Calculated properties

PET-OMAD-S (machine-learned potential) run on PbSnSeTe [R3m] finished: formation energy = -0.40 eV/atom
OFR2 run on TiPdGe [P-6m2] finished: volume = 15.1 Å³/atom; vs experimental value: TiPdGe (P-62m): volume 15.52 Å³/atom (293 K, diffraction)
r²SCAN run on Hf₂RhCu₃ [P4mm] finished: volume = 15.2 Å³/atom
PBEsol run on Hg2Ge2Sb3As [C2] finished: formation energy = 0.09 eV/atom
r²SCAN run on TaWRu₄Ir₂ [C2/m] finished: phonon-limited resistivity at 300 K = 11.7 μΩ cm
r²SCAN run on SnSi3 [P-3m1], +3% uniaxial strain along [0001] finished: energy relative to the unstrained cell = 11.10 meV/atom, uniaxial stress, positive in tension = 4.981 GPa
DD-RSH-CAM run on Li₂TiN₂ [P3̄m1], +2.4% [11̄00] uniaxial strain finished: calculated smallest direct gap = 2.861 eV
DD-RSH-CAM run on MgScNO [P4/mmm], -2.4% [001] uniaxial strain finished: calculated smallest direct gap = 2.392 eV
r²SCAN run on Ga₄N₃Sb [P3m1] finished: density of states within about 0.2 eV of the Fermi level = 0.117 states/eV per atom
HSE06 run on Ga2NP [R3m] finished: density of states within about 0.2 eV of the Fermi level = 0.038 states/eV per atom
r²SCAN run on RhZn2Al [I-4m2] finished: density = 7.933 g/cm³, mean distance to the nearest neighbour = 2.639 Å, lattice constant a = 3.732 Å, lattice constant c = 7.833 Å, mean distance from the Rh site to its 12 nearest neighbours = 2.683 Å
r²SCAN run on TaNb4Mo [Cmmm], +2% uniaxial strain along [100], other dimensions held finished: density of states within about 0.2 eV of the Fermi level = 1.209 states/eV per atom, energy relative to the unstrained cell = 6.473 meV/atom, uniaxial stress, positive in tension = 5.565 GPa
PBEsol run on NbTa₂MoB₄ [Amm2] finished: volume = 10.9 Å³/atom
PBEsol run on NaInGeF₆ [P312] finished: hole mass (harmonic mean over directions) = 1.353 m_e, shear modulus (Hill average) = 7.83 GPa, Young's modulus (Hill average) = 21.28 GPa, elastic constant C11 = 43.68 GPa, elastic constant C12 = 29.04 GPa, elastic constant C13 = 17.17 GPa
MACE-MPA-0 (machine-learned potential) run on TaRuFe₄ [F4̄3m] finished: formation energy = -0.11 eV/atom
optB86b-vdW run on Zr₂InS₄ [P2/m] finished: formation energy = -1.48 eV/atom